DFT results

- Y5Gd (Amm2, #38): DFT (PBEsol) lattice parameter a 5.609 Å, b 3.585 Å, c 18.64 Å
- Al6Ga (C2/m, #12), (100)-oriented surface, 9.4 Å thick layer: DFT (PBEsol) DOS near EF (about ±0.2 eV) 0.394 states/eV per atom
- YLa3O6 (P3m1, #156), substitutional arsenic on the oxygen site (As_O) (site 4 of 6), 1/18 substitution: DFT-LDA (remark: doubtful: it includes the strain energy of another functional's geometry) substitution energy E_sub 7.13 eV
- Hf4CN3 (C2/m, #12): revTPSS DOS near EF (about ±0.4 eV) 0.255 states/eV per atom
- Ga3P2As (I-4m2, #119), neutral gallium vacancy (V_Ga) (next to 2 As and 2 P), calculated in a cell of 30 atoms: DFT (PBEsol) computed maximum bandgap in the neighbourhood of the Fermi energy 1.054 eV, computed energy gap between occupied and unoccupied states 0.000 eV
- pyrite-type PdSe2, (001)-oriented surface, 9.4 Å thick layer: DFT (r2SCAN) workfunction 4.96 eV [measured: PdSe2 (puckered pentagonal layered, Pbca): work function 4.88 eV (film, 20 layers, Kelvin probe force microscopy)]
- hexagonal close-packed Al, (11-20)-oriented surface, 5.7 Å thick layer: DFT-LDA workfunction 4.10 eV [measured: Al (Fm-3m): work function 4.08 eV (approximate, electrode metal)]
- ordered InTe0.25Se0.25S0.5 (P3m1, #156), neutral tellurium vacancy (V_Te), calculated in a cell of 32 atoms: PBE+D3(BJ) mean outward relaxation of the nearest neighbours around the defect -0.345 Å, largest displacement magnitude among host-lattice atoms 0.362 Å
- ordered LiTa0.5Nb0.5O3 (C2, #5): hybrid DFT (HSE06) computed VBM–CBM gap 5.27 eV
- Sn2PbSSe2 (P-3m1, #164): DFT (PBEsol) bulk modulus 57 GPa
- B20 NiSi, (001)-oriented surface, 9.0 Å thick layer: DFT (r2SCAN) computed VBM–CBM gap 0.00 eV [measured: bulk NiSi (Pnma): band gap 0 eV (metallic, no gap)]
- PtTiSi2 (Pmc21, #26): DFT (r2SCAN) DOS near EF (about ±0.2 eV) 0.367 states/eV per atom
- ilmenite-type MgGeO3, (0001)-oriented surface, 18.3 Å thick layer: HSEsol valence band maximum below the vacuum level 7.15 eV
- HfY2SiO7 (Cm, #8), (010)-oriented surface, 9.2 Å thick layer: HSE06@PBE valence band maximum below the vacuum level 6.98 eV
- ZrSeTe (R3m): LDA+SOC mean carrier speed at the Fermi energy 2.116 10⁵ m/s
- Pb3ZrTiSnO9 (Pm): DFT (PBEsol) computed VBM–CBM gap 2.61 eV